Calculated properties

PbTi5 in Cmmm / DFT (PBEsol) / cell volume per atom 17.7 Å^3/atom
Ge9Si5 in R3m / PET-OMAD-S (machine-learned potential) / cell volume per atom 21.6 Å^3/atom
Ca4Se5Sr2Te in C2/m / DFT (PBEsol) (remark: doubtful: it relaxed to a cell whose proportions differ from the given one's by over 8%) / cell volume per atom 27.7 Å^3/atom
GeSSe3Sn in Pm / rev-vdW-DF2 / cell volume per atom 24.2 Å^3/atom
Br6CoPt in R-3 / PET-OMat-S (machine-learned potential) / cell volume per atom 25.9 Å^3/atom
BLaPtRh2 in P4/mmm / r2SCAN-L / cell volume per atom 16.1 Å^3/atom
AgPSe in Pnma / PET-MAD-S 1.6 (machine-learned potential) / cell volume per atom 22.9 Å^3/atom
Ta3WAs4 in C2 / PET-OMAD-S (machine-learned potential) / cell volume per atom 16.7 Å^3/atom
cuprite dicopper oxide / MS0 / cell volume per atom 12.9 Å^3/atom; vs measured: volume = 12.96 Å³/atom (diffraction)
Ag4CaMg in F-43m / DFT (PBEsol) / cell volume per atom 19.9 Å^3/atom
Y3Zn in P4/mmm / r2SCAN+SOC / cell volume per atom 28.2 Å^3/atom
Al5As4In2P3 in R3m, uniaxially strained by -4.5% along [0001] / r2SCAN+D4 / cell volume per atom 22.5 Å^3/atom
Tl in P63/mmc / PET-OMAD-S (machine-learned potential) / cell volume per atom 28.5 Å^3/atom; vs measured: volume = 28.57 Å³/atom (297 K, diffraction)
In2Al2Te3S3 in Cm / r2SCAN+D3(BJ) / cell volume per atom 27.9 Å^3/atom
CNb2Si in Imm2 / HSE06 hybrid DFT / cell volume per atom 13.0 Å^3/atom
GeO in Pmn21 / rev-vdW-DF2 / cell volume per atom 16.0 Å^3/atom